| Crystal | Symmetry | System | Method | Remark | Result | experiment |
|---|---|---|---|---|---|---|
| WMoS3Se | P3m1 | Cr on the W site, sublattice concentration 1/4 | PBE | doubtful | calculated width of the largest electronic gap close to EF 0.577 eV; calculated electronic gap between occupied and empty levels 0.577 eV | - |
| GaAl5N6 | Cm | neutral Al interstitial, 36-atom cell | PW91 | - | calculated width of the largest electronic gap close to EF 1.147 eV; calculated electronic gap between occupied and empty levels 0.411 eV | - |
| Ge2SiN4 | Pm | - | PBE+D3(BJ) | - | calculated width of the largest electronic gap close to EF 2.957 eV; calculated electronic gap between occupied and empty levels 2.957 eV | - |
| 4H-SnS2 | P63mc | N substituting for S (site 1 of 2), 1 in 16 | HSE06 | doubtful | calculated width of the largest electronic gap close to EF 1.536 eV | undoped SnS2 (4-layer polytype, P63mc): band gap = 2.22 eV (optical absorption) |
| GaAl3O6 | R3 | Cd on the Ga site, sublattice concentration 1/4 | PBE | - | calculated width of the largest electronic gap close to EF 3.889 eV; calculated electronic gap between occupied and empty levels 0.000 eV | GaAl3O6 (alloy, R-3c): band gap = 7.88 eV (film, XPS energy-loss onset) |
| CaCuF4 | I4/mcm | neutral Cu monovacancy, 24-atom supercell | PBE | - | calculated width of the largest electronic gap close to EF 4.489 eV | - |
| ScB3O6 | C2 | Pb substituting for Sc, 1 in 4 | HSE06 | - | calculated width of the largest electronic gap close to EF 3.744 eV; calculated electronic gap between occupied and empty levels 1.185 eV; total spin magnetic moment of the cell 1 Bohr magnetons; maximum local spin moment 0.173 Bohr magnetons | - |
| GaVC2 | Cm | W substituting for V (site 3 of 5), 10% W | PBEsol | - | calculated width of the largest electronic gap close to EF 0.378 eV; calculated electronic gap between occupied and empty levels 0.000 eV | - |
| Hf3TiO8 | I-42m | - | LDA | - | calculated width of the largest electronic gap close to EF 3.427 eV; calculated electronic gap between occupied and empty levels 3.427 eV | - |
| CaCl2-type TiO2 | - | H on the O site, doped with 12.5% hydrogen and biaxially strained by -1.5% in the (100) plane | HSE06 | - | calculated width of the largest electronic gap close to EF 2.163 eV; calculated electronic gap between occupied and empty levels 0.781 eV; total spin magnetic moment of the cell 1 Bohr magnetons; maximum local spin moment 0.455 Bohr magnetons | undoped TiO2 (phase not stated): band gap = 3.2 eV (bulk) |
| GaAlO3 | R-3 | Sn on the Ga site, sublattice concentration 1/8 | PBEsol | - | calculated width of the largest electronic gap close to EF 3.253 eV; calculated electronic gap between occupied and empty levels 0.000 eV | GaAlO3 (alloy, R-3c): band gap = 6.45 eV (film, XPS energy-loss onset) |
| Mo2S3Se | P-6m2 | - | HSE06@PBE | - | calculated width of the largest electronic gap close to EF 1.374 eV; calculated electronic gap between occupied and empty levels 1.374 eV | Mo2S3Se (alloy, P63/mmc): optical gap = 1.79 eV (1 layer, photoluminescence) |
| KNaSb2O6 | R3 | - | HSE06@PBE | - | calculated width of the largest electronic gap close to EF 4.204 eV; calculated electronic gap between occupied and empty levels 4.204 eV | - |
| La2O2Se | C2/m | neutral O monovacancy, biaxially strained by +1% in the (10-10) plane, cell of 30 atoms | r²SCAN | - | calculated width of the largest electronic gap close to EF 1.994 eV; calculated electronic gap between occupied and empty levels 0.440 eV | - |
| BSbO4 | I41/amd | - | revTPSS | - | calculated width of the largest electronic gap close to EF 3.053 eV; calculated electronic gap between occupied and empty levels 1.887 eV | - |
| Mg3ZnO4 | Pm-3m | neutral Zn monovacancy, 32-atom supercell | LDA | - | calculated width of the largest electronic gap close to EF 3.144 eV; calculated electronic gap between occupied and empty levels 0.000 eV | - |
| Mg2ZnO3 | P2/m | neutral Zn antisite on the Mg site (site 3 of 3), 48-atom supercell | r²SCAN+rVV10 | - | calculated width of the largest electronic gap close to EF 3.022 eV; calculated electronic gap between occupied and empty levels 3.022 eV | - |
| HgBrI | P-4m2 | Te substituting for Br, 12.5% Te | LDA | doubtful: the moment doesn't fit the electron count, so bands are partly filled on this k-mesh | calculated width of the largest electronic gap close to EF 0.442 eV; calculated electronic gap between occupied and empty levels 0.000 eV | undoped HgBrI (alloy, Cmc21): band gap = 2.7 eV (approximate absorption edge from UV-vis diffuse reflectance) |
| W2S3Te | Pmn21 | Br on the Te site, sublattice concentration 1/4 | rev-vdW-DF2 | - | calculated width of the largest electronic gap close to EF 0.539 eV; calculated electronic gap between occupied and empty levels 0.000 eV | - |
| Na2Sb4O11 | R-3c | neutral O vacancy (site 3 of 3), 34-atom cell | HSE06@PBE | - | calculated width of the largest electronic gap close to EF 1.852 eV; calculated electronic gap between occupied and empty levels 1.852 eV | - |
| Cs2TeCl6 | Fm-3m | - | PBE0 | - | calculated width of the largest electronic gap close to EF 4.089 eV; calculated electronic gap between occupied and empty levels 4.089 eV | optical gap = 2.51 eV (powder, optical absorption edge) |
| alpha-quartz SiO2 | - | neutral O self-interstitial, 27-atom supercell | r²SCAN | - | calculated width of the largest electronic gap close to EF 5.391 eV; calculated electronic gap between occupied and empty levels 5.391 eV | undoped SiO2 (α-quartz, P3121): band gap = 8.9 eV |
| AlN | Cmc21 | +3% biaxial strain in the (10-10) plane | PBE+D3 | - | calculated width of the largest electronic gap close to EF 3.789 eV; calculated electronic gap between occupied and empty levels 3.789 eV | unstrained AlN (phase not stated): band gap = 6.2 eV (extrapolated to 0 K, Varshni fit) |
| rock-salt NaBr | Fm-3m | - | r²SCAN+rVV10 | - | calculated width of the largest electronic gap close to EF 4.784 eV; calculated electronic gap between occupied and empty levels 4.784 eV | band gap = 7.4 eV |
| CdCl2 | C2/m | - | HSE06@PBE | - | calculated width of the largest electronic gap close to EF 4.751 eV; calculated electronic gap between occupied and empty levels 4.751 eV | CdCl2 (phase not stated): band gap = 6.7 eV (35 K, approximate, onset of interband transition above exciton peak, reflectance) |
| WTe2 | - | sheet, +2% in-plane biaxial strain | MS2 | - | calculated width of the largest electronic gap close to EF 0.991 eV; calculated electronic gap between occupied and empty levels 0.991 eV | - |
| HfTiZr2O8 | I-42m | - | HSEsol | - | calculated width of the largest electronic gap close to EF 5.132 eV; calculated electronic gap between occupied and empty levels 5.132 eV | - |
| Ga5Al2PAs6 | Cm | Zn substituting for Al (site 2 of 2), 1 in 6 | PBE | - | calculated width of the largest electronic gap close to EF 0.413 eV; calculated electronic gap between occupied and empty levels 0.000 eV | - |
| Al3GaP4 | P-43m | Ge on the Ga site, sublattice concentration 1/4 | HSE06 | - | calculated width of the largest electronic gap close to EF 1.901 eV; calculated electronic gap between occupied and empty levels 0.000 eV | - |
| GeSiO4 | C2221 | neutral O monovacancy (site 1 of 2), 24-atom supercell | HSE06@PBE | - | calculated width of the largest electronic gap close to EF 6.210 eV; calculated electronic gap between occupied and empty levels 6.210 eV | - |
| InF3 | R-3c | Ga substituting for In, 1 in 8 | PBEsol | - | calculated width of the largest electronic gap close to EF 3.481 eV; calculated electronic gap between occupied and empty levels 3.481 eV | undoped InF3 (R-3c): band gap = 8.2 eV |
| GeSi2 | Cm | neutral Si antisite on the Ge site (site 3 of 3), 36-atom supercell | HSE03 | - | calculated width of the largest electronic gap close to EF 0.984 eV; calculated electronic gap between occupied and empty levels 0.984 eV | - |